First-principles data

At the DFT-LDA level, 2H-molybdenum ditelluride (space group No. 194) shows a computed band gap of 0.74 eV. As measured, it has a band gap of 1.0 eV (2H).
According to GGA-PBE, Cu (space group Fm-3m) has a density of 8.905 g/cm³, a mean distance to the nearest neighbour of 2.559 Å and a mean distance from the Cu site to its 12 nearest neighbours of 2.559 Å. As measured, Cu (Fm-3m) has a density of 8.9 g/cm³ (fcc, 298 K).
According to GGA-PBE, La2FeAlO6 (space group No. 123) (remark: doubtful) has a largest spin moment on one atom of 2.131 μB.
According to GGA-PBEsol, EuRhPdAl9 (space group No. 187) has a density of 4.555 g/cm³, a mean distance to the nearest neighbour of 2.580 Å, a lattice constant a of 8.092 Å, a lattice constant c of 3.884 Å and a mean distance from the Rh site to its 3 nearest neighbours of 2.325 Å.
At the GGA-PBE level, PdNi3Si6 (space group No. 166) shows a volume of 13.7 Å³ per atom.
According to MACE-MPA-0+D3(BJ) (machine-learned potential), SnGe2SiO8 (space group Cmmm) has a shear modulus (Hill average) of 133.5 GPa, a Young's modulus (Hill average) of 334.5 GPa, a Poisson's ratio (Hill average) of 0.253, a longitudinal speed of sound in a polycrystal of 8.238 km/s, a transverse speed of sound in a polycrystal of 4.739 km/s and an elastic Debye temperature of 732.7 K.
At the GGA-PBE level, VTi2ZrN4 (space group No. 10) (-1% biaxial strain in the (010) plane) shows a computed band gap of 0.00 eV.
At the GGA-PBEsol level, chalcopyrite silver gallium selenide (space group No. 122) shows an elastic constant C33 of 71.15 GPa, an elastic constant C44 of 23.09 GPa, a Poisson's ratio (Hill average) of 0.361, a longitudinal speed of sound in a polycrystal of 3.854 km/s, a transverse speed of sound in a polycrystal of 1.795 km/s and an elastic Debye temperature of 207.8 K. Experiment gives it a C33 of 70.7 GPa (inelastic neutron scattering), a C44 of 21.2 GPa (inelastic neutron scattering) and a Debye temperature of 156 K (chalcopyrite).
According to GGA-PBEsol, alpha-bismuth niobate has a volume of 13.8 Å³ per atom. Experiment gives it a volume of 13.83 Å³/atom (diffraction).
At the GGA-PBEsol level, cubic cesium lead fluoride (space group No. 221) shows a computed band gap of 2.51 eV.
At the PBE+D3(BJ) level, MoPBr (space group P-6m2) (at 6 GPa) shows a volume of 16.7 Å³ per atom.
At the GGA-PBE level, W3Ge2Si4 (space group Fmm2) (remark: doubtful) shows a density of states within about 0.2 eV of the Fermi level of 0.121 states/eV per atom.
According to DFT-LDA, CaCdNi4O8 (space group F-43m) has a magnetic moment of 0.26 μB per atom.
At the DFT-LDA level, Al3V3N8 (space group P-6) (+2.25% shear strain between [1-100] and [0001]) shows a mean distance to the nearest neighbour of 1.766 Å, a shortest distance from N to its first shell of neighbours of 1.720 Å and a longest distance from N to its first shell of neighbours of 1.911 Å.
According to GGA-PBE, InAlAsSb (space group No. 160) has a volume of 29.8 Å³ per atom.
According to GGA-PBEsol, Pb3HfZr2Se9 (space group P3m1) has a formation energy of -0.82 eV per atom.
According to GGA-PBE, CrTiCN (space group No. 8) has a computed band gap of 0.00 eV.
According to MACE-MPA-0+D3(BJ) (machine-learned potential), MgSn2O5 (space group No. 63) (+2% uniaxial strain along [010]) has an energy relative to the unstrained cell of 3.048 meV/atom and a uniaxial stress, positive in tension of 3.724 GPa.
According to GFN1-xTB (tight binding), Sn4PbGe5 (space group No. 160) has a shear modulus (Hill average) of 18.91 GPa, a Young's modulus (Hill average) of 51.15 GPa, an elastic constant C11 of 81.95 GPa, an elastic constant C12 of 44.99 GPa, an elastic constant C13 of 43.46 GPa and an elastic constant C33 of 94.50 GPa.
At the PET-OMat-S (machine-learned potential) level, Zn2CdHgS4 (space group P-42m) shows a shear modulus (Hill average) of 24.18 GPa, a Young's modulus (Hill average) of 63.84 GPa, an elastic constant C11 of 77.81 GPa, an elastic constant C12 of 48.76 GPa, an elastic constant C13 of 49.63 GPa and an elastic constant C33 of 81.20 GPa.
At the GGA-PBEsol level, Mg (space group Fm-3m) shows a lattice constant a of 4.491 Å, a density of 1.782 g/cm³ and a mean distance to the nearest neighbour of 3.175 Å. Experiment gives Mg (hex, P63/mmc) a density of 1.74 g/cm³.
At the r²SCAN level, TiNbC2 (space group Fd-3m) shows a density of states within about 0.4 eV of the Fermi level of 0.304 states/eV per atom and an energy relative to the R-3m order of 0.051 meV/atom.
At the PBE+D3(BJ) level, ReSSe (space group No. 187) (remark: without LO-TO splitting) shows a highest zone-center phonon of 343 cm⁻¹.
According to r²SCAN, PdCuSn8 (space group C222) has a volume of 24.0 Å³ per atom.
At the DFT-LDA level, rock salt lead telluride shows a birefringence (extraordinary less ordinary index) of 0.000.
At the r2SCAN+D4 level, Cd2SSe (space group No. 123) (-1.6% uniaxial strain along [001]) shows an energy relative to the unstrained cell of 1.992 meV/atom and a uniaxial stress, positive in tension of -1.909 GPa.
According to SevenNet-l3i5+D3(BJ) (machine-learned potential), alpha-quartz-type carbon dioxide (at 2.5 GPa) has a volume of 7.4 Å³ per atom. Experimentally, CO2 (Pa-3) at ambient pressure has a volume of 14.82 Å³/atom (150 K, diffraction).
According to GGA-PBE, FeIr3 (space group No. 221) (remark: not the ground state) has a density of 18.74 g/cm³, a mean distance to the nearest neighbour of 2.706 Å, a lattice constant a of 3.827 Å and a mean distance from the Ir site to its 12 nearest neighbours of 2.706 Å. Experimentally, it has a density of 19.3 g/cm³ (chengdeite, X-ray density) and a = 3.792 Å (chengdeite).
At the GGA-PBE level, Au2CuSn3 (space group No. 194) (-2.25% biaxial strain in the (0001) plane) shows a density of states within about 0.4 eV of the Fermi level of 0.337 states/eV per atom.
According to DFT-LDA, Heusler Co2MnGa (space group Fm-3m) has an elastic Debye temperature of 491.2 K. Measurements on it find a Debye temperature of 360 K (L21 full Heusler, single crystal, calorimetric, specific heat).
According to PET-OMat-S (machine-learned potential), Li2PdH4 (space group No. 139) has a volume of 9.3 Å³ per atom.
At the GGA-PBE level, BaSrTi2O6 (BST50) (space group No. 107) shows a computed band gap of 1.78 eV. Measurements on Ba0.5Sr0.5TiO3 (alloy, Pm-3m) find an optical gap of 3.2 eV (film, spin-coated at 8000 rpm on Si, annealed at 850 C, Tauc plot from reflectance).